Computed values

With MS1, we obtain for Hf₂VC₂ (R-3m) a volume of 13.1 Å³ per atom. With r2SCAN, we obtain for PtAu₂Zn (I-4m2) a volume of 16.0 Å³ per atom. Calculations on Ir₅Pt₃ (P4/mmm) (at a pressure of 5 GPa) with r2SCAN+SOC yield a volume of 14.4 Å³ per atom. Calculations on RuRh3 (Cmmm) with PET-MAD-S 1.6 (machine-learned potential) yield a volume of 13.6 Å³ per atom. Calculations on SrNbO3 (P4/mbm) with PBEsol yield a volume of 12.9 Å³ per atom. When SrNbO3 (Pnma) is measured, the volume is 13.07 Å³/atom (diffraction). With HSE06+D3(BJ), we obtain for HgGaBr4 (P-1) (at 3 GPa) a volume of 26.5 Å³ per atom. Calculations on CaYC₄ (Cmmm) with r2SCAN+D3(BJ) yield a volume of 14.4 Å³ per atom. With PET-OMat-S+D3(BJ) (machine-learned potential), we obtain for Rb₂PdH₆ (Fm-3m) a volume of 16.5 Å³ per atom. Calculations on CsIrS2 (P63/mmc) with PBEsol yield a volume of 21.5 Å³ per atom. Calculations on Ta₄Nb₂Mo₃W₃ (I4/mmm) with MS0 yield a volume of 16.4 Å³ per atom. Calculations on YNiHgSi₂ (I-4m2) with r2SCAN yield a volume of 17.3 Å³ per atom. With SG4, we obtain for MoPt2-type VPt₂ a volume of 14.1 Å³ per atom. As measured, it has a volume of 14.39 Å³/atom (diffraction).